First-principles data

Within LDA, SnGeSi4 (Imm2) is found to have a hole eff. mass (directional harmonic avg.) of 0.157 m0.
hexagonal Na3Bi(0001) (P63/mmc) (19.3 Å film) was studied in HSE06, where its calculated band gap Eg equals 0.4 eV. In the lab, Na3Bi (P63/mmc) shows a band gap of 0.3 eV (film, 2 layers, 5 K, scanning tunnelling spectroscopy).